First-principles data

crystal, space group, system, measured, functional, remark, volume [Å³ per atom]
AlMo2Ru, Ama2, -, -, r2SCAN meta-GGA, -, 14.7
YGaO2Te, P4mm, -, -, DFT (PBEsol), -, 17.9
SnHf3O8, C2/m, -, -, HSE06 hybrid DFT, -, 12.5
Ti2YS, R3m, -, -, HSE06 hybrid DFT, -, 20.2
SnSrAg2Cl6, R3, -, -, PET-MAD-S 1.6 (machine-learned potential), -, 27.8
ordered Sn0.5Ge0.5S0.75Se0.25, Cm, "biaxial ε∥ = -2%, (001) plane", -, r2SCAN meta-GGA, doubtful: it relaxed to a cell whose proportions differ from the given one's by over 8%, 23.8
ordered In0.5Ga0.5S0.75Se0.25, Cm, "biaxial ε∥ = +3%, (100) plane", -, HSE06+D3(BJ), -, 24.8
AlZnCuPd, P4mm, -, -, r2SCAN meta-GGA, -, 13.4
VTi5C3N3, P3m1, -, -, SG4, -, 9.4
Co4Zn, I4/m, at 12 GPa, -, r2SCAN meta-GGA, -, 10.6
fcc Ir, Fm-3m, +0.8% biaxial strain in the (111) plane, unstrained Ir (Fm-3m): volume 14.15 Å³/atom (diffraction), DFT (PBEsol), -, 14.2
GaY3N, Pm-3m, -, -, SCAN, -, 21.1
Al2BaTe4, I422, -, Al2BaTe4 (P4/nbm): volume 34.77 Å³/atom (diffraction), r2SCAN meta-GGA, -, 36.1
In4GaAs2Bi3, R3m, -, -, DFT (PBEsol), -, 32.6
ordered Ti3Mo1.5W0.5Al, I4mm, -, -, r2SCAN+SOC, -, 16.0
Au5La, F-43m, -, -, r2SCAN meta-GGA, -, 20.4
Y3ZnAlIn, I4/mmm, -, -, r2SCAN meta-GGA, -, 24.2
FeV5, P4/mmm, -, -, r2SCAN meta-GGA, -, 12.6
Pd2Hf, Fmmm, -, -, PET-MAD-S 1.6 (machine-learned potential), -, 16.8
InAu2CaS4, I-42m, -, -, vdW-DF-cx, -, 21.6
Mg2Zn2S3Se, Pm, +1.6% uniaxial strain along [010], -, PET-MAD-S 1.6 (machine-learned potential), -, 22.1
CaMg2N2 (calcium magnesium nitride), P-3m1, -0.75% axial strain in the [0001] direction, -, r2SCAN meta-GGA, -, 13.0
Bi3ScSe4Te2, Cm, -, -, MACE-MPA-0+D3(BJ) (machine-learned potential), -, 29.2
In2YKBr6, R3, -, -, r2SCAN meta-GGA, -, 38.0